First-principles data

| Compound | Symmetry | Case | Method | Remark | Result | measured |
|---|---|---|---|---|---|---|
| cubic Ta4LaNa3O12 | No. 204 | - | phonons alone in r2SCAN, at 300 K | - | electron MFP at 300 K from r²SCAN 10.2 nm | - |
| trigonal AlNb3Ti2 | No. 164 | (11-20) slab | DFT (r2SCAN) | - | surface energy per unit area 2.1 J/m² | - |
| orthorhombic Ti4BN2 | No. 63 | - | DFT (r2SCAN) | - | compression modulus 232 GPa | - |
| PtGeIrAsS2 | Pc | temperature: 300, grain: 20 | r2SCAN+rVV10 | - | c-axis lattice thermal conductivity at 300 K from the Boltzmann transport equation with r2SCAN 29.02 W m⁻¹ K⁻¹ | - |
| MnFeNS | Pna21 | - | DFT (r2SCAN) | - | largest atomic magnetic moment 3.41 μB; magnetic polarization J 0.00 T | - |
| rhombohedral Ta4NaK3O12 | No. 160 | - | DFT (r2SCAN) | - | atomic volume 13 Å^3/atom | - |
| tetragonal Be2TeSe | No. 122 | temperature: 300 | r2SCAN+rVV10 | - | phonon thermal conductivity κph in the direction where it is highest, from the Boltzmann equation with r2SCAN at 300 K 44.70 W m⁻¹ K⁻¹; directionally averaged lattice thermal conductivity κl at 300 K for a monoisotopic composition (Peierls–Boltzmann equation, r2SCAN) 70.11 W m⁻¹ K⁻¹; four-phonon scattering fraction for heat-carrying modes at 300 K from the Boltzmann transport equation with r2SCAN 6.1 %; phonon mean free path at 50% cumulative lattice thermal conductivity at 300 K (BTE, r2SCAN) 163.4 nm; lattice thermal conductivity along the a axis at 300 K from the Boltzmann transport equation with r2SCAN 44.23 W m⁻¹ K⁻¹; κL along b at 300 K (r2SCAN, phonon BTE) 44.23 W m⁻¹ K⁻¹ | - |
| tetragonal Cs8Po | No. 87 | - | DFT (r2SCAN) | - | density ρ 2.31 g/cc; decomposition energy (negative if stable) 32 meV/atom; crystal binding energy relative to isolated atoms 1.19 eV atom⁻¹; N(EF) 0.76 per eV per atom | - |
| tetragonal TcMo2 | No. 139 | (116) slab | r2SCAN+rVV10 | - | electron work function 4.3 eV | - |
| BeSiS3 | Pmna | (210) surface | DFT (r2SCAN) | - | surface energy per unit area 0.2 J/m² | - |
| trigonal SnGe2O6 | No. 162 | temperature: 300 | hybrid DFT (HSE06) | - | phonon thermal conductivity in the direction of highest conductivity at 300 K from HSE06 Boltzmann transport calculations 30.81 W m⁻¹ K⁻¹; mean phonon thermal conductivity κph at 300 K for isotopically pure material (Boltzmann transport, HSE06) 31.33 W m⁻¹ K⁻¹; four-phonon scattering fraction for heat-carrying phonons at 300 K (BTE, HSE06) 1.8 %; phonon mean free path at 50% cumulative lattice thermal conductivity at 300 K (BTE, HSE06) 110.3 nm; 300 K lattice thermal conductivity (LTC) along a from the Peierls–Boltzmann equation using HSE06 29.81 W m⁻¹ K⁻¹; κL along b at 300 K (BTE, HSE06) 29.81 W m⁻¹ K⁻¹ | - |
| tetragonal CuCsO | No. 142 | - | r2SCAN+U | - | density ρ 4.65 g/cc | - |
| triclinic Ga2In7CdON9 | No. 1 | - | DFT (r2SCAN) | - | decomposition energy (negative if stable) 58 meV/atom; crystal binding energy relative to isolated atoms 3.77 eV atom⁻¹ | - |
| tetragonal BeHgTe2 | No. 122 | - | a learned potential, on a structure that the potential relaxed and DFT didn't | - | volume after relaxation with a machine-learning interatomic potential instead of DFT 27.00 Å^3/atom; MLIP formation energy (MLIP-relaxed structure, no DFT relaxation) -0.356 eV atom⁻¹; MLP-predicted formation energy with respect to competing phases for a structure relaxed by the MLP only, without DFT 14 meV/atom | - |
| monoclinic Zn2Na2SiS5 | No. 4 | - | DFT (r2SCAN) | - | ΔHf -1.1 eV atom⁻¹ | - |
| rhombohedral Zr2MgTe3 | No. 160 | - | DFT (r2SCAN) | - | net magnetic moment μ 0.0 Bohr magnetons per atom | - |
| orthorhombic GaInN2 | No. 26 | - | r2SCAN+rVV10 | - | net magnetic moment μ 0.0 Bohr magnetons per atom | - |
| triclinic Ni4Mg3O8 | No. 1 | - | r2SCAN+U | - | ΔHf -1.9 eV atom⁻¹ | - |
| tetragonal Mn2BaGe2 | No. 139 | - | DFT (r2SCAN) | - | largest atomic magnetic moment 3.92 μB; magnetic polarization J 0.00 T; absolute spin polarisation at the Fermi level 0.00 %; E(lowest non-FM order) − E(FM) -92 meV per magnetic atom | ordered moment = 3.6 μB (for Mn, roughly, at 2 K, by neutron diffraction) |
| monoclinic HfPtO4 | No. 10 | - | Boltzmann equation in r2SCAN | - | relative coherence contribution to the lattice thermal conductivity at 300 K (BTE, r2SCAN) 1.77 %; ratio of maximum to minimum directional lattice thermal conductivity at 300 K from the Boltzmann transport equation with the r2SCAN functional 2.41; minimum over directions of the lattice thermal conductivity κl at 300 K from r2SCAN Boltzmann transport 14.50 W m⁻¹ K⁻¹; mean relative phonon linewidth at 300 K (BTE, r2SCAN) 1.04 %; directionally averaged lattice thermal conductivity κL at 300 K from the r2SCAN phonon BTE 22.36 W m⁻¹ K⁻¹ | - |
| orthorhombic Rb2O2 | No. 71 | (013) slab | DFT (r2SCAN) | - | surface energy per unit area 0.3 J/m² | - |
| ZrSiO | P4/nmm | - | DFT (r2SCAN) | - | net magnetic moment μ 0.0 Bohr magnetons per atom | - |
| monoclinic NbYO4 | No. 13 | - | DFT (r2SCAN) | without LO-TO splitting | ω_max(Γ) 805 1/cm | NbYO4 (M fergusonite (monoclinic), C2/c): highest zone-centre phonon = 832 cm⁻¹ (Raman-active modes only, Raman spectroscopy) |
| orthorhombic BiSnRb | No. 62 | (210) slab | DFT (r2SCAN) | - | surface energy per unit area 0.2 J/m² | - |
| ThSn2N | P4/nmm | - | DFT (r2SCAN) | - | compression modulus 75 GPa | - |
| zinc-blende ScN | - | - | r2SCAN with the gap of HSE06, with independent particles | - | extinction coefficient k of the film at 532 nm 0.00; real part of the film's complex refractive index at 532 nm 2.53 | - |
| monoclinic HgAg2O2 | No. 12 | - | r2SCAN+rVV10 | - | calculated energy band gap 0.7 eV | - |
| orthorhombic Be2SiO4 | No. 31 | - | r2SCAN, at 300 K with vibrations | - | r2SCAN volume at 300 K including vibrational effects 8.86 Å^3/atom | Be2SiO4 (R-3): volume = 8.82 Å³/atom (diffraction) |
| monoclinic TaLaO4 | No. 14 | - | DFT (r2SCAN) | - | calculated energy band gap 4.0 eV | - |
| Ti2W7Sn | P4/mmm | - | DFT (r2SCAN) | - | compression modulus 236 GPa | - |
| monoclinic Al9Mg5YC10 | No. 8 | (010) slab | DFT (r2SCAN) | - | surface energy per unit area 2.4 J/m² | - |
| cubic Pd3CoMn4 | No. 229 | - | DFT (r2SCAN) | - | largest atomic magnetic moment 3.96 μB; magnetic polarization J 1.89 T; absolute spin polarisation at the Fermi level 7 %; E(lowest non-FM order) − E(FM) 52 meV per magnetic atom | - |